Simulation summary

Compound  Symmetry  Method  Result  measured
hedenbergite (CaFeSi2O6)  -  PBE+D3  spin contribution to the Fe magnetic moment 3.40 Bohr magnetons  -
Cs2ZnGe3Se8  P2_12_12_1  rev-vdW-DF2  mean atomic volume 30 A^3/atom  volume 30.14 Å³/atom (293 K, diffraction)
alpha-KHF2  I4/mcm  PBE+D3  lattice parameter a 5.679 Å; c lattice constant 6.814 Å  a = 5.67, c = 6.81 Å (tetragonal)
cubic trihafnium tetranitride  I-43d  vdW-DF3-opt2  C33 458 GPa; C44 138 GPa; C66 138 GPa  -